CoNi (space group R-3m)
functional: r²SCAN
mean atomic volume: 10.6 A^3/atom

cubic Tb16FeP15 (space group #229)
functional: GGA-PBEsol
mean atomic volume: 22.3 A^3/atom

triclinic Sr16HgZn7P16 (space group #1)
functional: HSEsol
mean atomic volume: 24.8 A^3/atom

Ni8CrRh15O32 (space group Cm)
functional: r²SCAN+U
mean atomic volume: 11.0 A^3/atom

hexagonal Nb2Co4P3 (space group #189)
functional: r²SCAN
mean atomic volume: 12.1 A^3/atom

Bi2Te3-type In2Te3 (space group R-3m)
functional: rev-vdW-DF2
mean atomic volume: 30.8 A^3/atom
lab value: In2Te3 (F-43m): volume = 35.18 Å³/atom (diffraction)

orthorhombic MgZn2Te3 (space group #44)
functional: r²SCAN
mean atomic volume: 30.3 A^3/atom

Na3SrMnN3 (space group P-31m)
functional: r²SCAN
mean atomic volume: 18.3 A^3/atom

L12 MnNi3
functional: r²SCAN+rVV10
mean atomic volume: 11.1 A^3/atom
lab value: volume = 11.60 Å³/atom (diffraction)

tetragonal Y2NpRu3 (space group #123)
functional: r²SCAN
mean atomic volume: 19.5 A^3/atom

Sr9Ca17SnO27 (space group R3m)
functional: r²SCAN
mean atomic volume: 15.0 A^3/atom

triclinic LiCa7Zr8(BO3)16 (space group #1)
functional: PBE0
mean atomic volume: 11.4 A^3/atom

monoclinic Zr24P8H (space group #3)
functional: r²SCAN+rVV10
mean atomic volume: 19.1 A^3/atom

orthorhombic In32TeSe32S15 (space group #44)
functional: HSEsol
mean atomic volume: 33.1 A^3/atom

Ti2GeSi (space group P21/m)
functional: r²SCAN
mean atomic volume: 15.3 A^3/atom

arsenopyrite (iron arsenic sulfide)
functional: r²SCANh
mean atomic volume: 14.1 A^3/atom
lab value: volume = 14.62 Å³/atom (diffraction)

WMoO4 (space group P-1)
functional: r²SCAN+rVV10
mean atomic volume: 11.0 A^3/atom

cubic Tb4RuGa12 (space group #229)
functional: r²SCAN
mean atomic volume: 18.5 A^3/atom

Er2UCo2 (space group C2/m)
functional: r²SCAN
mean atomic volume: 19.6 A^3/atom

orthorhombic Cs2LiVO4 (space group #36)
functional: r²SCAN
mean atomic volume: 18.9 A^3/atom
lab value: volume = 19.02 Å³/atom (diffraction)

full-Heusler Ni2NbGa
functional: r²SCAN+rVV10
mean atomic volume: 12.9 A^3/atom

cubic HfTa3N6 (space group #206)
functional: r²SCAN
mean atomic volume: 11.8 A^3/atom

La8V7MoO32 (space group P1)
functional: HSE
mean atomic volume: 14.0 A^3/atom

monoclinic SiTeS (space group #14)
functional: r²SCAN+rVV10
mean atomic volume: 29.1 A^3/atom

monoclinic ScZr2Ni2 (space group #12)
functional: r²SCAN
mean atomic volume: 18.0 A^3/atom

orthorhombic potassium selenide (space group #62)
functional: r²SCAN+rVV10
mean atomic volume: 33.2 A^3/atom
lab value: K2Se (Fm-3m): volume = 37.69 Å³/atom (diffraction)

trigonal MnSnTeO6 (space group #150)
functional: HSE
mean atomic volume: 12.0 A^3/atom

rhombohedral HgIn4Sb4Te (space group #160)
functional: r²SCAN
mean atomic volume: 35.3 A^3/atom

tetragonal Cu4TiTe4 (space group #121)
functional: r²SCAN+rVV10
mean atomic volume: 23.3 A^3/atom

tetragonal Hf2TaRu5B2 (space group #127)
functional: r²SCAN
mean atomic volume: 13.6 A^3/atom

La7Ag8ZrO16 (space group Cm)
functional: r²SCAN
mean atomic volume: 18.8 A^3/atom

orthorhombic Sc3Te2S (space group #71)
functional: r²SCAN
mean atomic volume: 22.9 A^3/atom